Q: What does HSE06+D3(BJ) give for oxygen (O) (No. 136) (at 4 gigapascals)?
A: The magnetic moment is 1.00 μB/atom.

Task: estimate the PBEsol result for AGS (AgGaS2) (No. 115) (at the lattice parameters of AgGaSe2).
Answer: bulk modulus 33 GPa
Experimentally, unstrained AgGaS2 (chalcopyrite, I-42d) has a bulk modulus of 60 GPa.

Q: What does r2SCAN give for C54 titanium digermanide (No. 70) (uniaxial strain ∥ [100]: +2%)?
A: The volume is 16.1 Å³/atom.
In the lab, unstrained TiGe2 (Fddd) shows a volume of 15.97 Å³/atom (diffraction).

Task: estimate the r2SCAN result for ordered In0.2Al0.8As0.2Sb0.8 (No. 44) (at the lattice parameters of GaAl4AsSb4).
Answer: electron effective mass 0.19 m_e